| Formula | Space group | System | Functional | Result | observed |
|---|---|---|---|---|---|
| cadmium indium gallium selenide (CdInGaSe₄) | I4̄, #82 | - | GGA-PBE | effective mass of electrons 0.12 mₑ | - |
| BiNbSe4 | P-6m2 | - | PBE+D3(BJ) | formation energy per atom -0.35 eV/atom | - |
| MoRu | P-6m2 | -1.2% biaxial strain in the (0001) plane | rev-vdW-DF2 | DOS near EF (about ±0.2 eV) 0.835 states/eV per atom; ⟨vF⟩ 5.522 10⁵ m/s | - |
| lanthanum gold oxide (La₂AuO₄) | I4/mmm, #139 | - | SevenNet-l3i5 (machine-learned potential) | formation energy per atom -2.47 eV/atom | - |
| lead chloride (PbCl₂) | Cmce, #64 | - | GW (G₀W₀@PBE) | theoretical minimum vertical band gap 4.720 eV | PbCl2 (Pnma): band gap = 4.86 eV (probably a direct gap, at an unstated temperature, from optical spectra, on microcrystals embedded in NaCl) |
| barium lead tin oxide (BaPbSn₂O₆) | Amm2, #38 | +1.6% biaxial (001) strain at constant perpendicular cell length | vdW-DF-C09 | E_strain 7.078 meV atom⁻¹; avg. in-plane stress (+ = tension) 4.733 GPa | - |
| indium gallium aluminum antimonide (InGaAlSb₃) | Imm2, #44 | - | GGA-PBEsol | volume 30.8 Å³ per atom | - |
| NiBa₃P₂O₉ | P6₃/mmc, #194 | - | PBE+U | lattice parameter a 5.629 angstrom; unit-cell parameter c 13.42 angstrom | - |